First-principles data

DFT (LDA) run on YSeH (P-6m2) finished: calculated band gap = 1.36 eV
SevenNet-0 (machine-learned potential) run on Ba2BiSbS6 (C2/m), under uniaxial strain of +4.5% in the [100] direction finished: volume = 27.9 Å³/atom
DFT (PBEsol) run on VFeCoGe (F-43m), -2.25% uniaxial strain along [111], other dimensions held finished: net moment = 0.48 μB/atom; vs experiment: unstrained VFeCoGe (alloy, Im-3m): saturation moment per atom = 0.4481 μB (100 K, magnetization isotherm to 3 T)
vdW-DF-cx run on Ge3BiGaTe6 (R3m), -2.4% biaxial strain in the (0001) plane (remark: doubtful: the average over energy may be far from the value at the Fermi level itself, and can even change the other way) finished: density of states within about 0.4 eV of the Fermi level = 0.338 states/eV per atom
DFT (PBE) run on HfZrGe2O8 (C222), using the HfZrTi2O8 cell parameters (remark: doubtful) finished: hole mass (harmonic mean over directions) = 4.634 m_e
DFT (PBEsol) run on SnSi4C5 (I-4) finished: energy of formation = -0.04 eV/atom
DFT (PBEsol) run on Na4Cr4PAs3 (Pmm2), +2.4% uniaxial strain along [001], other dimensions held finished: density of states within about 0.4 eV of the Fermi level = 0.541 states/eV per atom, spin polarisation near the Fermi level = -10.70 %, largest spin moment on one atom = 2.061 μB, energy relative to the unstrained cell = 2.208 meV/atom, uniaxial stress, positive in tension = 1.408 GPa
PBE+D3(BJ) run on InGaS2 (R3m), using the InGaSe2 cell parameters finished: bulk modulus = 11 GPa
DFT (PBEsol) run on V3Pb (P63/mmc), using the V3Sn cell parameters finished: density of states within about 0.2 eV of the Fermi level = 1.338 states/eV per atom
DFT (PBEsol) run on Pb2LaTaO6 (Pmm2) (remark: doubtful: it includes the strain energy of another functional's geometry) finished: energy of formation = -2.34 eV/atom
DFT (r2SCAN) run on Sn3Pb3Si2 (Pmm2), pressure: 1 GPa finished: calculated band gap = 0.00 eV
MACE-MPA-0 (machine-learned potential) run on Cu2InGaO4 (P-3m1) finished: shear modulus (Hill average) = 43.82 GPa, Young's modulus (Hill average) = 118.1 GPa, elastic constant C11 = 176.9 GPa, elastic constant C12 = 83.62 GPa, elastic constant C13 = 87.24 GPa, elastic constant C33 = 336.9 GPa
DFT (PBE) run on YScTa2O8 (P2), -1.6% biaxial strain in the (001) plane (remark: doubtful) finished: mean electron mass = 1.55 m_e
rev-vdW-DF2 run on MoSTe (P63mc) (remark: doubtful: it includes the strain energy of another functional's geometry) finished: energy of formation = -0.55 eV/atom
PET-OMat-S (machine-learned potential) run on Sn2Si4C5Ge (P3m1) finished: bulk modulus = 138 GPa
DFT (PBE) run on Cd5Se3Te2 (Imm2) finished: lattice constant a = 4.506 Å, lattice constant b = 22.55 Å, lattice constant c = 6.348 Å, density = 5.428 g/cm³, mean distance to the nearest neighbour = 2.719 Å, shortest distance from Se to its first shell of neighbours = 2.682 Å